Relaxed structures from a DFT study of Ca on Te's site in TeO2 (P41212)

They can include metastable forms and reference structures, such as a clean host or a free molecule. Learned potentials proposed many of the starting structures, and made any amorphous part.

A periodic cell (CaO32Te15, charge -1, atomic moments summing to 0.8 μB), relaxed in r2SCAN with forces of up to 0.24 eV/Å left:
48
Lattice="-9.6885 0 0 0 -9.6885 0 -4.8443 -4.8443 7.7035" pbc="T T T"
Te -9.514 -4.754 0.02
O -7.874 -1.296 0.396
O -3.047 -1.177 0.466
O -3.135 -5.967 0.552
O -8.263 -6.293 0.665
O -4.193 -8.409 1.372
O -8.91 -3.681 1.449
O -4.209 -3.555 1.354
Te -2.588 -7.141 1.926
Te -7.353 -2.287 1.852
Te -2.591 -2.327 1.887
O -9.043 -8.671 2.032
Te -7.535 -7.264 2.132
O -10.943 -10.378 2.292
O -6.118 -10.308 2.445
O -10.903 -5.553 2.432
O -6.18 -5.577 2.521
O -8.535 -11.369 3.214
O -3.71 -11.439 3.295
O -3.691 -6.594 3.351
O -8.514 -6.576 3.583
Te -9.778 -9.801 3.659
Te -4.965 -9.831 3.852
Te -9.851 -4.916 3.857
Te -5.049 -4.939 3.873
O -11.315 -8.4 4.22
O -11.388 -3.577 4.236
O -6.538 -8.459 4.389
O -6.635 -3.678 4.39
O -5.513 -10.952 5.25
O -10.284 -10.784 5.174
O -10.497 -5.95 5.312
O -5.516 -6.012 5.372
Te -11.937 -7.408 5.726
Te -12.15 -12.416 5.766
Te -7.177 -12.239 5.823
Te -7.107 -7.364 5.835
O -13.335 -4.12 6.051
O -8.504 -4.152 6.248
O -8.257 -9.025 6.346
O -13.123 -9.139 6.38
O -10.712 -7.939 7.047
O -10.913 -12.901 7.15
O -6.16 -12.784 7.248
O -5.88 -7.83 7.205
Te -9.523 -9.56 7.628
Te -9.621 -14.374 7.673
Ca -4.989 -5.006 7.687
